First-principles data

Rb2BiTaO6 (R-3m) | hybrid DFT (HSE06) | calculated least direct gap 0.72 eV
Ta2Hf3O11 (P2_1/c) | hybrid DFT (HSE06) | formation energy -3.31 eV per atom
Ga8Mn4Li (I4/mmm) | DFT (r2SCAN) | formation energy -0.18 eV per atom
VHfF8 (Cmmm) | r2SCAN+rVV10 | magnetic moment 0.00 μB per atom
ZnBaO2 (I-42d) | hybrid DFT (HSE06) | calculated band gap 3.93 eV
Mg3P2 (Ia-3) | diffusion Monte Carlo on cohesion (with LDA's fixed nodes, against r2SCAN) | correction by diffusion Monte Carlo to the cohesive energy -0.09 eV per atom
Pb3Cd3Ba2K (P6_3/mcm) | DFT (r2SCAN) | volume 35.1 Å³ per atom
Li2K2Ge (P-3m1) | DFT (r2SCAN) | volume 36.4 Å³ per atom
I (I4/mmm) | DFT-PBE | volume 48.2 Å³ per atom; vs experiment: I (Cmce): volume = 42.63 Å³/atom (diffraction)
orthorhombic InS (Pnnm) | r2SCAN+rVV10 | magnetic moment 0.00 μB per atom
AgAuSe2 (P21/c) | hybrid DFT (HSE06) | magnetic moment 0.00 μB per atom
ZrGa2MgN4 (P-3m1) | r2SCAN+rVV10 | volume 11.5 Å³ per atom